Computed values

With r²SCAN, we obtain for La2Ag3 [Cmcm] a volume per atom of 26.4 Å³/atom. Calculations on In3MgZr5 [P63/mcm, No. 193] with r²SCAN yield a volume per atom of 22.2 Å³/atom. Calculations on L12-ordered CoPd3 with r²SCAN yield a volume per atom of 14.2 Å³/atom. Calculations on Cu2GeS2Te2Zn [C2, No. 5] with r2SCAN+rVV10 yield a volume per atom of 22.2 Å³/atom. With r²SCAN, we obtain for CuHfSi [I4/mmm, No. 139] a volume per atom of 15.1 Å³/atom. Calculations on stannite CdCu2Se4Sn with r²SCAN yield a volume per atom of 24.6 Å³/atom. When it is measured, the volume is 24.26 Å³/atom (diffraction). Calculations on Mg3TeO6 [R-3] with r²SCAN yield a volume per atom of 11.0 Å³/atom. Calculations on KO3P [Pnma, No. 62] with HSE06 yield a volume per atom of 16.7 Å³/atom. As measured, it has a volume of 17.11 Å³/atom (diffraction).